How well do first-principles methods describe PtF4 (Fdd2)?

Density
- experiment: 7.08 g/cm³
- calculated, DFT-PBEsol: 6.919 g/cm³
- calculated, r²SCAN+rVV10: 7.33 g/cm³
- calculated, DFT-PBE: 6.551 g/cm³
- calculated, DFT-r2SCAN: 7.07 g/cm³

Formation energy
- experiment: -681.2 kJ/mol, or -1.412 eV per atom (formation enthalpy, at 298 K, by solution calorimetry)
- calculated, r²SCAN+rVV10: -1.458 eV/atom
- calculated, SevenNet-l3i5+D3(BJ) (machine-learned potential): -1.221 eV/atom
- calculated, DFT-r2SCAN: -1.44 eV/atom
- calculated, SevenNet-l3i5 (machine-learned potential): -1.265 eV/atom
- calculated, DFT-PBE: -1.248 eV/atom

Volume
- experiment: 12.71 Å³/atom (293 K, diffraction)
- calculated, SevenNet-l3i5 (machine-learned potential): 13.71 Å³/atom
- calculated, MACE-MPA-0 (machine-learned potential): 14.1 Å³/atom
- calculated, SevenNet-l3i5+D3(BJ) (machine-learned potential): 13.14 Å³/atom
- calculated, DFT-PBEsol: 12.85 Å³/atom
- calculated, DFT-r2SCAN: 12.74 Å³/atom
- calculated, DFT-PBE: 13.74 Å³/atom
- calculated, PET-OMat-S+D3(BJ) (machine-learned potential): 13 Å³/atom
- calculated, r²SCAN+rVV10: 12.28 Å³/atom